Computed values

Ni2CuZn in C2/m / GGA-PBEsol (remark: without LO-TO splitting) / top optical phonon 286 cm⁻¹
tetragonal InBSb2 in P-4m2 / GGA-PBEsol / elastic Debye temperature 228.2 K
trigonal AgAlS2 in P3m1, +0.5% (10-10) biaxial strain / r²SCAN / calculated smallest direct gap 2.327 eV [measured: AgAlS2 (I-42d): band gap = 3.19 eV (the energy of the direct band-edge exciton, at 300 K, by thermoreflectance spectroscopy, on a single crystal)]
triclinic In5SnBi3Te in P1 / GGA-PBEsol / energy of formation 0.00 eV per atom
MnZn2CoSe4 in P-42m / HSE / lowest optical phonon at the zone centre (negative if imaginary) 65.00 cm⁻¹
tetragonal CsRb2KH4 in P4/mmm / DFT-LDA / calculated band gap 1.64 eV
orthorhombic Co6Zn3Si2Ge in Cmmm, -2% (001) biaxial strain / SevenNet-0 (machine-learned potential) / lowest optical phonon at the zone centre (negative if imaginary) 99.92 cm⁻¹
tetragonal BaVNiP2 in I-4m2 / HSE (remark: doubtful: it includes the strain energy of another functional's geometry) / energy of formation -1.05 eV per atom